Calculated properties

| Crystal | Space group | System | Functional | Remark | Result | observed |
|---|---|---|---|---|---|---|
| rhombohedral AsNa₂Rb | R3̄m | - | BEEF-vdW | - | volume 34 Å³ per atom | - |
| trigonal Ba₃SSe₂ | P3̄m1 | - | r²SCANh | - | calculated smallest direct gap 3.160 eV | - |
| cubic CoMo₃ | Pm3̄n | - | DFT (LDA) | doubtful | net magnetic moment 0.3 μB per atom | - |
| InAl2P2Sb | P3m1 | +2.4% biaxial strain in the (0001) plane | DFT-PBEsol | - | volume 25 Å³ per atom | - |
| orthorhombic BaCaO₆Pd₂ | Amm2 | - | r²SCAN+D3(BJ) | doubtful | hole mass (harmonic mean over directions) 2.903 m_e | - |
| RbK2P | Fm-3m | - | DFT (LDA) | - | volume 29 Å³ per atom | - |
| tetragonal Br₂Cl₄Fr₂NaSc | I4/mmm | - | TASK | - | calculated band gap 4.6 eV | - |
| ZnC4H4SeS3 | P1 | - | DFT-r2SCAN | doubtful | mean electron effective mass 1.93 electron masses | - |
| tetragonal CsMg₂NaP₂ | P4mm | - | M05-2X | - | calculated band gap 3.5 eV | - |
| monoclinic CGe₇ | Cm | - | SevenNet-0 (machine-learned potential) | doubtful: it relaxed to a cell whose proportions differ from the given one's by over 8% | volume 20 Å³ per atom | - |
| tetragonal AgPt | P4/nmm | lattice parameters set to RuPt values | DFT-PBEsol | - | calculated band gap 0.0 eV | - |
| Na2CuPS4 | I-4 | - | DFT (LDA) | - | volume 20 Å³ per atom | - |
| monoclinic Br₂ClIn | C2 | - | DFT (LDA) | doubtful: it includes the strain energy of another functional's geometry | energy of mixing from InCl3 and InBr3 in the C2/m structure 1.828 meV/atom | - |
| orthorhombic Li₂NaSSe₈ | Imm2 | - | r²SCAN+D3(BJ)-ATM | - | formation energy -0.5 eV per atom | - |
| Lu4Ir2AgAuC2 | I4/mmm | +3.38% shear strain between [100] and [001] | MVS | - | density of states within about 0.2 eV of the Fermi level 0.239 states/eV per atom | - |
| diamond (carbon) | - | +2.4% axial strain in the [111] direction | DFT-PBEsol | - | volume 6 Å³ per atom | unstrained C (Fd-3m): volume 5.67 Å³/atom (303 K, diffraction) |
| monoclinic AlPS₂Se₂ | C2 | - | DFT-r2SCAN | - | volume 25 Å³ per atom | - |
| trigonal Al₂AsGa₂P₃ | P3m1 | - | DFT-HSE06 | - | volume 21 Å³ per atom | - |
| monoclinic AsSbSnSr₂ | P2₁/m | - | PET-MAD-S 1.6 (machine-learned potential) | - | lowest optical phonon at the zone centre (negative if imaginary) 42.08 cm⁻¹; mean lattice thermal conductivity at 300 K 1.477 W/(m K); mean lattice thermal conductivity at 300 K with a single isotope of each element 1.481 W/(m K) | - |
| monoclinic GaVO₄ (gallium orthovanadate) | P2/c | - | DFT-PBEsol | - | formation energy -2.1 eV per atom | - |
| spinel zinc gallium oxide | Fd3̄m | - | DFT-r2SCAN | without LO-TO splitting | highest zone-center phonon frequency 709 cm⁻¹ | highest zone-centre phonon 714 cm⁻¹ (Raman) |
| monoclinic ordered TiTe₂.₅S₀.₅ | Pm | - | DFT (LDA) | doubtful: it includes the strain energy of another functional's geometry | formation energy -0.6 eV per atom | - |
| monoclinic CdMg₄O₆Zn | C2/m | - | SevenNet-0+D3(BJ) (machine-learned potential) | - | formation energy -2.3 eV per atom | - |
| hexagonal Ag₄CaNi | P6̄m2 | - | DFT-PBEsol | - | resistivity times mean free path, ρλ (in the basal plane) 15.21 10⁻¹⁶ Ω m²; resistivity times mean free path, ρλ (along c) 12.41 10⁻¹⁶ Ω m²; Poisson's ratio (Hill average) 0.329; longitudinal speed of sound in a polycrystal 4.249 km/s; transverse speed of sound in a polycrystal 2.144 km/s; elastic Debye temperature 269.5 K | - |
| rhombohedral Al₂BGa₂P₅ | R3m | - | optB88-vdW | - | calculated smallest direct gap 0.984 eV | - |
| titanite-type CaGe₂O₅ | C2/c | -3% axial strain in the [010] direction | r²SCAN+D3(BJ) | - | energy relative to the unstrained cell 8.598 meV/atom; uniaxial stress, positive in tension -8.082 GPa | - |
| Cu4AgAl5 | P4/mmm | - | LDA (VWN) | - | density of states within about 0.2 eV of the Fermi level 0.328 states/eV per atom | - |
| cubic TiTe₂ (titanium(IV) telluride) | Fd3̄m | - | PET-OMAD-S (machine-learned potential) | - | bulk modulus 43 GPa | TiTe2 (1T, CdI2-type trigonal, P-3m1): bulk modulus 28.6 GPa (powder, high-pressure synchrotron XRD) |
| TiNb2Si2 | P4/mbm | - | PET-MAD-S 1.6 (machine-learned potential) | - | elastic constant C44 113.0 GPa; Poisson's ratio (Hill average) 0.216; longitudinal speed of sound in a polycrystal 7.067 km/s; transverse speed of sound in a polycrystal 4.253 km/s; elastic Debye temperature 560.5 K | - |
| La4CuIn3 | Pmm2 | -0.5% uniaxial strain along [010] | r²SCAN+D3(BJ) | - | density of states within about 0.2 eV of the Fermi level 0.829 states/eV per atom; energy relative to the unstrained cell 0.088 meV/atom; uniaxial stress, positive in tension -0.188 GPa | - |
| hexagonal MoSeTe | P6₃mc | - | DFT-HSE06 | - | calculated band gap 0.0 eV | - |
| cubic AlCo₂Ta | Fm3̄m | - | DFT (LDA) | doubtful | lowest optical phonon at the zone centre (negative if imaginary) 163.8 cm⁻¹ | - |